First-principles data

According to DFT (PBE), pre-perovskite PbTiO3 [I4/m] (+1% uniaxial strain along [001]) has an atomic volume of 15.3 A^3/atom. When unstrained PbTiO3 (I4/m) is measured, the volume is 14.65 Å³/atom (293 K, diffraction).